Computed values

1. RbK2I3 (P-3m1): vdW-DF2 formation energy from the elements -1.8 eV atom⁻¹
2. HgLaScCd (F-43m): DFT-LDA formation energy from the elements -0.4 eV atom⁻¹
3. SiF4 (tetrafluorosilane) (I-43m, cubic): PET-OMat-S+D3(BJ) (machine-learned potential) (remark: without LO-TO splitting) ω_max(Γ) 939 cm-1
4. SrCa2Al2As4 (C2/m, monoclinic): r²SCAN mean Al-site bond distance (CN = 4) 2.521 Å
5. CsIrS2 (P-3m1, trigonal): SevenNet-l3i5 (machine-learned potential) (remark: without LO-TO splitting) ω_max(Γ) 313 cm-1
6. Ti2GaC (R3m, rhombohedral): GGA-PBEsol near-Fermi-level density of states (DOS, window half-width ≈ 0.2 eV) 0.323 states/eV per atom, average v_F 4.374 10⁵ m/s, Voigt–Reuss–Hill shear modulus 111.5 GPa, VRH Young's modulus 267.7 GPa, elastic stiffness coefficient c11 319.0 GPa, elastic stiffness coefficient c12 76.50 GPa
7. ScGaCO (R-3m, rhombohedral), cell parameters taken from ScAlCO: HSE theoretical band gap E_g 1.4 eV
8. FeSi4 (Fmmm, orthorhombic): r²SCAN mean atomic volume 14 Å3/atom
9. Ca6SnSe2S6 (Fm-3m, cubic): HSE theoretical direct gap E_g,dir 2.138 eV
10. AgTl3P2Se2 (P-4m2, tetragonal): r²SCAN crystal density 6.860 g cm⁻³, average nearest-neighbour interatomic distance 2.625 Å, a 4.307 Å, c-axis lattice parameter 12.28 Å, mean Tl-site bond distance (CN = 4) 2.648 Å
11. AlB2-type niobium diboride (P6/mmm, hexagonal): PET-OMAD-S (machine-learned potential) (remark: without LO-TO splitting) ω_max(Γ) 764 cm-1
12. Rb3KI4 (Cmmm, orthorhombic): TASK harmonic average of the effective mass of holes over crystal directions 1.583 m_0
13. AlN (aluminum nitride): vdW-DF2 theoretical band gap E_g 4.2 eV [lab value: band gap = 6.2 eV (wurtzite, 300 K, direct)]
14. BaPtSeO6 (P312), on the lattice of BaPtTeO6: GGA-PBEsol total (electronic + ionic) dielectric constant 12
15. Ba2MgS2Br2 (I4/mmm, tetragonal): HSE theoretical direct gap E_g,dir 3.824 eV
16. chalcopyrite magnesium silicon arsenide, (001) plane strained biaxially by +1.5%: DFT-LDA mean atomic volume 23 Å3/atom
17. AuInSn (P42/mmc): PET-MAD-S 1.6 (machine-learned potential) lowest zone-centre optic mode frequency (negative when imaginary) 41.86 cm-1
18. SrMgAgSn2 (I-4m2, tetragonal), uniaxial strain ε = -3% along [001]: GGA-PBEsol lowest zone-centre optic mode frequency (negative when imaginary) 28.63 cm-1
19. Ti2MoIr (Fm-3m): r²SCAN elastic stiffness coefficient c44 80.28 GPa, VRH Poisson's ratio 0.312, longitudinal sound speed in the polycrystalline material 5.746 km/s, polycrystalline transverse sound velocity 3.001 km/s, θ_D^el 404.6 K
20. HfZr3O8 (I-42m, tetragonal): GGA-PBEsol mean phonon thermal conductivity κ_ph at a temperature of 300 K 3.930 W/(m·K), lattice contribution to the thermal conductivity normal to the c axis at room temperature 4.229 W/(m·K), c-axis lattice thermal conductivity at room temperature 3.331 W/(m·K), average κ_L at room temperature (isotopically pure) 3.937 W/(m·K)
21. Ag2AlBS4 (I-4, tetragonal): PET-OMat-S (machine-learned potential) mean atomic volume 19 Å3/atom
22. CuInGeS4 (I-4, tetragonal): DFT-LDA mean atomic volume 21 Å3/atom
23. Mg3HgSe4 (P-43m, cubic): r²SCAN bulk modulus B_0 50 GPa
24. TaMoCoPt (Pmmm): r²SCAN formation energy from the elements -0.3 eV atom⁻¹
25. B3 magnesium telluride, (111) plane strained biaxially by -2%: GGA-PBEsol mean atomic volume 33 Å3/atom [lab value: unstrained MgTe (P63mc): volume = 32.42 Å³/atom (diffraction)]
26. RbKAgSb (Ama2): GGA-PBEsol bulk modulus B_0 18 GPa
27. Ni5Al3 (Cmmm, orthorhombic), (100) plane strained biaxially by -1%: PET-OMat-S (machine-learned potential) lowest zone-centre optic mode frequency (negative when imaginary) 123.8 cm-1
28. CsMgSb (P4/nmm, tetragonal): r²SCAN crystal density 4.204 g cm⁻³, average nearest-neighbour interatomic distance 3.243 Å, a 4.945 Å, c-axis lattice parameter 9.014 Å, mean Cs-site bond distance (CN = 9) 3.979 Å
29. V2MoCr (Fm-3m, cubic): DFT-LDA mean atomic volume 13 Å3/atom
30. Li3NbO4 (lithium orthoniobate) (I4/mmm, tetragonal), external pressure of 1.5 GPa: r²SCAN lowest zone-centre optic mode frequency (negative when imaginary) -122.3 cm-1, direction-averaged optical dielectric constant 4.529, zero-frequency electronic refractive index (directional average) 2.128
31. CsPbCO3F (P-6m2, hexagonal): PBEsol0 mean atomic volume 18 Å3/atom [lab value: volume = 18.35 Å³/atom (293 K, diffraction)]
32. Mg2PtAg (Pmmm): optB88-vdW near-Fermi-level density of states (DOS, window half-width ≈ 0.2 eV) 0.304 states/eV per atom, average v_F 9.211 10⁵ m/s